Computed values

Crystal & Space group & Case & Method & Remark & Result & experiment \\
\hline
cubic perovskite SrHfO$_3$ & - & - & GW (G₀W₀@PBE) & - & computed VBM–CBM gap 5.48 eV & band gap = 6.1 eV (cubic perovskite) \\
HfZrWMo$_3$ & R3m, No. 160 & +1.5% biaxial strain in the (0001) plane & DFT (PBE) & - & electronic DOS in a window of about ±0.2 eV centered on the Fermi energy 0.514 states/eV per atom & - \\
Ni$_4$ZnO$_5$ & Immm, No. 71 & -1.5% biaxial strain in the (001) plane & DFT (PBEsol) & - & first-shell Ni bond distance (max.) 2.089 Å; strain perpendicular to the (001) plane 1.950 % & - \\
AlPO$_4$ & I$\bar{4}$, No. 82 & - & DFT (PBEsol) & - & V/N 15.7 Å³/atom & volume = 12.94 Å³/atom (diffraction) \\
SnSi$_9$ & I$\bar{4}$, No. 82 & - & GFN1-xTB (tight binding) & doubtful & conduction-band effective mass 0.41 mₑ & - \\
Cs$_2$BrI & P4/mmm, No. 123 & - & BLYP & - & formation energy -2.02 eV/atom & - \\
GeSiO$_4$ & Cmmm, No. 65 & +2% biaxial strain in the (001) plane & DFT (PBEsol) & without LO-TO splitting & maximum zone-center phonon frequency (no LO-TO splitting) 841 cm⁻¹ & - \\
hexagonal BaVSe$_3$ & P6$_3$/mmc, No. 194 & no spin & MS2 & - & computed VBM–CBM gap 0.00 eV & - \\
CsMn$_2$P$_2$ & I4/mmm, No. 139 & +1.6% biaxial strain in the (001) plane & DFT (PBEsol) & - & cell length a 3.817 Å; lattice constant c 14.31 Å; mass density 4.854 g/cm^3; average distance from each atom to its closest neighbor 2.523 Å; d$_{min}$(Mn–first shell) 2.255 Å; first-shell Mn bond distance (max.) 2.255 Å & unstrained CsMn2P2 (I4/mmm): a = 4.074, c = 14.12 Å (10 K, X-ray powder diffraction) \\
ZrTe$_2$ & - & freestanding sheet, +1.5% biaxial strain in its plane & r2SCAN meta-GGA & - & electronic DOS in a window of about ±0.2 eV centered on the Fermi energy 0.159 states/eV per atom & - \\
VSSe & P$\bar{6}$m2, No. 187 & -2% biaxial strain in the (0001) plane & PBE+D3(BJ) & - & net spin moment 0.24 Bohr magnetons per atom & - \\
Y$_2$Ti$_2$O$_5$S$_2$ & I4/mmm, No. 139 & at 4 GPa & MACE-MPA-0 (machine-learned potential) & - & V/N 14.8 Å³/atom & - \\
Ga$_3$Li & Pm$\bar{3}$m, No. 221 & -2.4% biaxial strain in the (111) plane, other dimensions held & DFT-LDA & - & electronic DOS in a window of about ±0.2 eV centered on the Fermi energy 0.308 states/eV per atom; energy relative to the unstrained structure 7.607 meV atom⁻¹; average in-plane normal stress (+ tensile, − compressive) -3.511 GPa & - \\
Pb$_3$GeO$_4$ & Cm, No. 8 & at 3 GPa & vdW-DF-cx & - & V/N 16.6 Å³/atom & - \\
InAlSb$_2$ & R3m, No. 160 & - & CHGNet 0.3.0 (machine-learned potential) & - & V/N 33.2 Å³/atom & - \\
AgInTe$_2$ & P$\bar{4}$m2, No. 115 & at 1.5 GPa & DFT (PBE) & without LO-TO splitting & maximum zone-center phonon frequency (no LO-TO splitting) 172 cm⁻¹ & AgInTe2 (I-42d) at ambient pressure: highest zone-centre phonon = 168 cm⁻¹ (far-infrared reflectivity) \\